Calculations on the (110) face of tetragonal Zr₂PdGa intermetallic in P4/mmm, tetragonal (4.3 Å film) with DFT-HSE06 yield a calculated bandgap of 0.0 eV.
With MACE-MPA-0 (machine-learned potential), we obtain for a neutral I vacancy (site 1 of 2) in tetragonal NbCs₂ClI₅ in I4mm, tetragonal (36-atom cell, from the pure elements) a formation energy of 1.2 eV.
Calculations on Sr5O4 in I4/m with AM05 yield a calculated largest gap near EF of 1.758 eV and a calculated energy gap between occupied and unoccupied states of 0.000 eV.
With DFT-HSE06, we obtain for trigonal MgCd₄Zn₃S₈ (magnesium cadmium zinc sulfide) in P3m1, trigonal a calculated largest gap near EF of 2.387 eV and a calculated energy gap between occupied and unoccupied states of 2.387 eV.
With DFT-r2SCAN, we obtain for I substituting for Br (site 1 of 8) in triclinic RbBr₄ (rubidium bromide) in P1, triclinic (1 in 24) a ΔE_sub of 0.2 eV.
With DFT-HSE06, we obtain for trigonal Cd₆SSe₅ in P31m, trigonal a calculated minimum direct energy gap of 1.613 eV.
With DFT-HSE06, we obtain for the (110) face of tetragonal Pt₄Ni intermetallic in I4/m, tetragonal (12.9 Å film) an average DOS within approximately ±0.2 eV of the Fermi level of 0.403 states/eV per atom, a spin polarization P close to the Fermi level of -26.90 % and a largest on-site spin moment of 1.508 μB.
Calculations on Cu substituting for Co in CoAlSi in F-43m (1 in 8) with DFT-PBEsol yield an average DOS within approximately ±0.4 eV of the Fermi level of 0.583 states/eV per atom.
Calculations on a neutral Ca antisite on the Sb site (3-fold site) in monoclinic CaSb₃ (calcium antimonide) in C2/m, monoclinic (32-atom cell, Sb-rich) with DFT-PBEsol yield a formation energy of 0.8 eV.
With r2SCAN+D3(BJ), we obtain for a free-standing 2D crystal of orthorhombic indium sulphide in Cmc2₁, orthorhombic (1 layer) (remark: doubtful) a hole eff. mass (directional harmonic avg.) of 1.517 m_e.
Calculations on the (100) face of tetragonal SrCu₂As₂ (strontium copper arsenide) in P4/nmm, tetragonal (4.2 Å film) with DFT-r2SCAN yield an average nearest-neighbor distance of 2.515 Å, a slab thickness d between the centres of the outermost atoms of 2.789 Å and a minimum interatomic distance of 2.372 Å.
Calculations on Pb substituting for Ga in BaGaTaO5 in C2/c (1 in 4) with DFT-PBEsol yield a net spin magnetization integrated over the cell of 0.998 μB and a largest on-site spin moment of 0.165 μB.
With DFT (LDA), we obtain for a neutral La antisite on the Mg site in tetragonal MgLa₂Y intermetallic in P4mm, tetragonal (32-atom cell, from the pure elements) (remark: doubtful: it includes the strain energy of another functional's geometry) a formation energy of 0.6 eV.
Calculations on tetragonal BaAuNiSn₂ intermetallic in P4/nmm, tetragonal with SevenNet-l3i5 (machine-learned potential) yield a ΔHf of -0.5 eV per atom.
Calculations on beta-quartz germanium oxide in P6₂22, hexagonal with DFT-PBEsol yield a V/N of 16 Å^3/atom. When GeO2 (P42/mnm) is measured, the volume is 9.22 Å³/atom (diffraction).
With r2SCAN+D3(BJ), we obtain for Ag substituting for Pd (site 1 of 5) in tetragonal MgVPd₁₄ intermetallic in P4/mmm, tetragonal (1 in 28) an average DOS within approximately ±0.4 eV of the Fermi level of 1.085 states/eV per atom, a spin polarization P close to the Fermi level of 19.64 % and a largest on-site spin moment of 1.708 μB.